DFT results

r2SCAN gives Ti2Pt2GeSi (R3m) (-2% biaxial strain in the (0001) plane) a cell length a of 4.092 Å, a lattice parameter c of 41.59 Å, a density ρ of 9.688 g/cm3, a mean nearest-neighbour distance of 2.524 Å, a min. Ge–1NN distance of 2.536 Å and a first-shell Ge bond distance (max.) of 2.605 Å. r2SCAN predicts that MgHfN2 (R-3m) (-1.5% uniaxial strain along [0001]) has a cell length a of 3.179 Å, a lattice parameter c of 15.08 Å, a density ρ of 8.714 g/cm3, a mean nearest-neighbour distance of 2.207 Å, a min. Hf–1NN distance of 2.190 Å and a first-shell Hf bond distance (max.) of 2.190 Å. r2SCAN gives CsO (Cmce, No. 64) a cell length a of 7.554 Å, a b of 7.707 Å, a lattice parameter c of 7.216 Å, a density ρ of 4.709 g/cm3, a mean nearest-neighbour distance of 2.228 Å and a min. O–1NN distance of 1.494 Å. Experimentally, CsO (Immm) has a density of 4.74 g/cm³ (powder, X-ray density). r2SCAN gives TaV2MoO6 (R3, No. 146) (at 2.5 GPa) (remark: doubtful) a cell length a of 5.072 Å, a lattice parameter c of 14.64 Å, a density ρ of 7.253 g/cm3, a mean nearest-neighbour distance of 2.021 Å, a min. O–1NN distance of 1.958 Å and a first-shell O bond distance (max.) of 2.149 Å. r²SCAN+D3(BJ) predicts that Sn7GeAs8Se8 (P2, No. 3) has a cell length a of 5.352 Å, a b of 11.95 Å, a lattice parameter c of 10.83 Å, a density ρ of 5.117 g/cm3, a mean nearest-neighbour distance of 2.490 Å and a cell angle beta (conventional cell) of 90.00 deg. HSE06 predicts that ZnGaAlS2O2 (C2, No. 5) (+1% biaxial strain in the (001) plane) has a cell length a of 6.836 Å, a b of 9.395 Å, a lattice parameter c of 4.888 Å, a density ρ of 3.637 g/cm3, a mean nearest-neighbour distance of 1.971 Å and a min. Al–1NN distance of 1.780 Å. r2SCAN predicts that PdPtF6 (R-3, No. 148) (-0.5% uniaxial strain along [0001]) has a cell length a of 5.050 Å, a lattice parameter c of 14.41 Å, a density ρ of 6.504 g/cm3, a mean nearest-neighbour distance of 1.987 Å and a first-shell F bond distance (max.) of 2.107 Å. Experimentally, unstrained PdPtF6 (R-3) has a = 5.038, c = 14.316 Å (diffraction). PBEsol predicts that VTiCN (R-3m, No. 166) has a cell length a of 2.944 Å, a lattice parameter c of 29.02 Å, a density ρ of 5.712 g/cm3 and a mean nearest-neighbour distance of 2.070 Å. r2SCAN gives Nb3Bi (Pm-3n) a cell length a of 5.352 Å, a density ρ of 10.56 g/cm3 and a mean nearest-neighbour distance of 2.755 Å. As measured, it has a = 5.32 Å (β-W type, high-pressure phase). r2SCAN predicts that B2 PdCu (Pm-3m, No. 221) has a cell length a of 2.980 Å, a density ρ of 10.66 g/cm3 and a mean nearest-neighbour distance of 2.581 Å. When it is measured, a = 2.99 Å (CsCl type). r2SCAN gives RbAlSi (P-6m2) a cell length a of 4.245 Å, a lattice parameter c of 5.839 Å, a density ρ of 2.561 g/cm3 and a mean nearest-neighbour distance of 2.904 Å. r2SCAN gives Sr2Al3Ge (P-6m2, No. 187) a cell length a of 4.392 Å, a lattice parameter c of 9.670 Å, a density ρ of 3.379 g/cm3 and a mean nearest-neighbour distance of 2.849 Å. r2SCAN predicts that rock-salt InP (Fm-3m, No. 225) has a cell length a of 5.495 Å, a density ρ of 5.835 g/cm3, a mean nearest-neighbour distance of 2.748 Å, a min. P–1NN distance of 2.748 Å and a first-shell P bond distance (max.) of 2.748 Å. Measurements on InP (F-43m) find a density of 4.79 g/cm³ (300 K). r2SCAN predicts that CsCu2BiCl6 (R-3, No. 148) (at 1.5 GPa) has a cell length a of 6.762 Å, a lattice parameter c of 23.42 Å, a density ρ of 3.661 g/cm3, a mean nearest-neighbour distance of 2.367 Å, a min. Cu–1NN distance of 2.204 Å and a first-shell Cu bond distance (max.) of 2.204 Å. r2SCAN gives Li2TiO3 (Cmmm, No. 65) a cell length a of 3.972 Å, a b of 9.344 Å, a lattice parameter c of 2.968 Å, a density ρ of 3.308 g/cm3, a mean nearest-neighbour distance of 1.960 Å and a mean interatomic distance between titanium and its 6 nearest neighbouring atoms of 1.970 Å. Experimentally, Li2TiO3 (β, C2/c) has a density of 3.411 g/cm³ (ceramic, biphasic sample, nominal 90 mol% Li2TiO3 in Li4SiO4, XRD Rietveld refinement). r²SCAN+D3(BJ) gives Ga3TeSe2 (Cm) (+0.5% biaxial strain in the (001) plane) a cell length a of 16.68 Å, a b of 3.891 Å, a lattice parameter c of 12.36 Å, a density ρ of 5.096 g/cm3, a mean nearest-neighbour distance of 2.473 Å and a min. Te–1NN distance of 2.629 Å.